Calculated properties

Formula; Symmetry; System; experiment; Theory; Remark; Calculated VBM–CBM gap [eV]
Ga2LaLuZr; I-4m2, No. 119; under an applied pressure of 2 GPa; -; DFT-HSE06; -; 0.00
CrS; P63/mmc, No. 194; -; -; HSEsol; not the ground state; 0.00
GeSi2; I41/amd; +2% uniaxial strain along [100], other dimensions held; -; DFT-HSE06; -; 0.98
IrPtSi2; Pmc21, No. 26; -; -; DFT-r2SCAN; -; 0.00
Al3As2InP2; R3m, No. 160; under an applied pressure of 4 GPa; -; DFT-HSE06; -; 1.88
AsIn3Sb2; P3m1, No. 156; -; -; DFT-HSE06; -; 0.00
PdPtSi; P4/nmm, No. 129; -; -; HISS+SOC; -; 0.00
ClFHNa; Pmn21, No. 31; -; -; DFT-HSE06; -; 6.34
MgS3Zn2; I-4m2, No. 119; shear strain of +2.25% between the [001] and [110] directions; -; GW (G₀W₀@r2SCAN); -; 3.93
ordered Cs0.75Rb1.25S; Pm, No. 6; -; -; DFT-HSE06; -; 2.92
Al3As2InSb2; R3m, No. 160; (0001) plane strained biaxially by -1.5%; -; DD-r2SCANH; -; 1.32
Ta2O5; Pmmn; +3% uniaxial strain along [010], other dimensions held; unstrained Ta2O5 (Amm2): band gap 4.0 eV (powder, diffuse reflectance); MN15; -; 5.39
CdIn4SSb4; R3m, No. 160; -; -; HLE16; -; 0.00
black P; Cmce; +1.5% shear strain between [100] and [001]; unstrained P (orthorhombic layered black phosphorus, Cmce): band gap 0.3 eV (electrical measurements); optB88-vdW; -; 0.00
NiO2; P63mc, No. 186; -; -; PBEsol+DMFT; -; 1.16
PtRh3; Pmm2, No. 25; lattice fixed to that of PtAu3; -; HSE12s; -; 0.00
AsGaSiTe; P3m1, No. 156; lattice fixed to that of GaAsSiSe; -; GW (G₀W₀@HSE06); -; 0.55
Y2Si3; Fdd2; -; -; vdW-DF2; -; 0.00
B2FeV; Amm2, No. 38; under an applied pressure of 10 GPa; -; r2SCAN+rVV10; -; 0.00
AgNaRb2Se4Ti; C222, No. 21; under an applied pressure of 8 GPa; -; DFT-PBEsol; -; 0.95
As4CsRbV2; F-43m, No. 216; -; -; HSE12s; -; 0.00
1T-PtS2; P-3m1; at 6 GPa; PtS2 (P-3m1) at ambient pressure: band gap 0.95 eV (layer-type structure); DFT (LDA); -; 0.00
NaFeS3; R-3; +2% biaxial strain in the (0001) plane; -; DFT-PBEsol; -; 0.00
GeS4Sb2; R-3m, No. 166; (0001) plane strained biaxially by -3%; -; DFT-HSE06; -; 0.69
AlCa2Tl3; Cm, No. 8; -; -; HSE12; -; 0.00
Ag4SbSn; C2/m, No. 12; -; -; OFR2; -; 0.00
Cu6SiZn; P-6m2, No. 187; -; -; DFT-HSE06; -; 0.00
CuRh2Si; P4/mmm, No. 123; -; -; sX-LDA; -; 0.00
BaCd3Te4; P4/mmm; on the lattice of BaCa3Te4; -; r2SCAN+D4; -; 0.00
Fr4Sb2Zn; R-3m, No. 166; -; -; DFT-PBEsol; -; 0.46
AlBGaP3; Imm2, No. 44; -; -; PBEsol+D3(BJ)-ATM; -; 0.58
In2Ga4P3Sb3; P3m1; -; -; DFT-HSE06; -; 0.32